Calculated properties

[rev-vdW-DF2] ZnTe (Pnma, #62): bulk elastic modulus = 20 GPa [measured: ZnTe (F-43m): bulk modulus 51 GPa]
[PET-OMat-S (machine-learned potential)] CdAgSr2 (P21/m, #11): bulk elastic modulus = 24 GPa